Computed values

Crystal; Symmetry; Case; Method; Volume [A^3/atom]; experimental value
HfTi₄Se₁₀; P3̄m1; -; PBE+D3(BJ); 21.2; -
Y₃Pd₄; R3̄; under 2 GPa pressure; MEAM (force field); 19.9; -
WMo₂CrN₄; P3m1; -3% uniaxial strain parallel to [0001]; DFT (PBEsol); 9.3; -
monoclinic cesium hydrogen sulfate; -; -; PET-OMAD-S (machine-learned potential); 16.3; volume 16.31 Å³/atom (diffraction)